crystal; symmetry; system; theory; remark; result; expt.
CdSc2S4 thiospinel; -; -; DFT-r2SCAN; -; cohesive energy per atom 4.81 eV per atom; -
α-VIr; -; -; r2SCAN+D3; -; formation energy per atom -0.6 eV per atom; -
AgVO2(IO3)2; Pccn; -; PBE+U; -; "cell length a 10.790 Å; lattice parameter b 19.034 Å; c 14.158 Å"; -
cubic perovskite cesium trichlorostannate; -; -; DFT-HSE06; -; formation energy per atom -1.5 eV per atom; -
terbium diboride; No. 191; -; AM05; -; formation energy per atom -0.6 eV per atom; -
Ba3InS4Cl; No. 140; geometry optimized at the r²SCAN+rVV10 level; PBEsol-1/2; -; computed smallest direct band-gap energy Eg,dir 4.09 eV; -
chalcopyrite CuInS2; I-42d; -; DFT-PBE; -; formation energy per atom -0.5 eV per atom; formation enthalpy = -222 kJ/mol (give or take 0.034, from 902 to 1,110 K, by Knudsen-cell mass spectrometry)
magnetite (ferrosoferric oxide); -; -; PBE+U; the highest of several; LO phonon frequency at Γ 631 cm⁻¹; -
CuNb3O8; No. 14; -; DFT-PBEsol; -; formation energy per atom -2.4 eV per atom; -
Pb7O4(BO3)Br3; No. 15; -; r2SCAN0; -; computed band gap 3.9 eV; -
fcc copper; -; -; RPBE; -; "longitudinal sound speed 4.69 km s⁻¹; speed of sound (shear) 2.35 km s⁻¹; Debye temp. 333 K"; longitudinal speed of sound = 4.62 km/s (ultrasonic), transverse speed of sound = 2325 m/s (298 K, annealed), Debye temperature = 343 K (calorimetric, low temperature)
CsSc(SeO3)2; No. 62; -; HSEsol; -; "cell length a 17.573 Å; lattice parameter b 5.579 Å; c 6.961 Å"; a = 17.48, b = 5.604, c = 6.992 Å (298 K, diffraction, on the paper's own axes)
tetragonal perovskite barium titanium oxide; -; -; optB88-vdW; -; formation energy per atom -3.4 eV per atom; formation enthalpy = -1659.8 kJ/mol (298 K)
hexagonal CrH; P63/mmc; -; vdW-DF3-opt2; -; formation energy per atom 0.0 eV per atom; formation enthalpy = -6 kJ/mol (298 to 423 K)
BaSm2Ti4O12; No. 6; -; B3LYP; 4f levels left out; computed smallest direct band-gap energy Eg,dir 4.12 eV; -
rhodium triarsenide; No. 204; -; r2SCAN+D3; -; "elastic stiffness c33 258 GPa; elastic stiffness c44 81.5 GPa; elastic stiffness c66 81.5 GPa"; -